Simulation summary

[BLYP, Reuss's bound, as under hydrostatic pressure] GdFe3(BO3)4 (gadolinium iron borate) (R32): bulk modulus = 140 GPa
[DFT-r2SCAN] CsCl-type cesium bromide, on the r2SCAN+rVV10 structure: electronic permittivity = 2.95 [measured: electronic permittivity = 2.83 (low temperature)]
[DFT-HSE06] YCd4O(BO3)3 (Cm): lattice constant a = 7.929 Å, lattice constant b = 15.769 Å, lattice constant c = 3.494 Å, cell angle β = 100.18 degrees
[HSE06+D3] CuV2S4 (Fd-3m): computed band gap = 0.00 eV [measured: band gap = 0 eV (spinel, a metal, no gap)]
[revPBE] La5Ge3 (P63/mcm): volume = 31.3 Å³ per atom
[revPBE, Reuss's bound, as under hydrostatic pressure] NaSi3BO8 (P-1): bulk modulus = 56 GPa [measured: bulk modulus = 69 GPa (reedmergnerite, single crystal, high-pressure X-ray diffraction)]
[MS2] chalcopyrite copper gallium selenide (I-42d): volume = 21.7 Å³ per atom [measured: volume = 21.76 Å³/atom (293 K, diffraction)]
[r²SCAN+D3] BaMn2As2 (barium manganese arsenide) (I4/mmm) (remark: in its own antiferromagnetic order): net moment = 0.00 μB per atom
[B3LYP] AlV4S8 (F-43m): computed band gap = 1.65 eV
[HSEsol] Ca10Ge16B6O51 (Pba2): computed band gap = 5.11 eV
[DFT (LDA)] Na2O2 (sodium peroxide) (P-62m): energy of formation = -1.29 eV per atom [measured: formation enthalpy = -1.33 eV/atom (hexagonal, 298 K)]
[r²SCAN+D3] GdPd3 (Pm-3m): spin moment of Gd = 7.01 μB
[AFQMC] NaH (Fm-3m), on the r2SCAN structure: cohesive energy = 2.04 eV per atom [measured: cohesive energy = 91.7 kcal/mol (atomization energy per formula unit)]
[MS2] MgCu2-type lanthanum dialuminide: isotropic shear modulus = 48.3 GPa, isotropic Young's modulus = 118 GPa, isotropic Poisson's ratio = 0.226, elastic constant C11 = 150 GPa, elastic constant C12 = 33.0 GPa, elastic constant C13 = 33.0 GPa [measured: C11 = 144 GPa]
[B3LYP] LaFe4Sb12 (Im-3): lattice constant a = 9.440 Å [measured: a = 9.139 Å (filled skutterudite)]
[MS2] Cr5B3 (I4/mcm): net moment = 0.00 μB per atom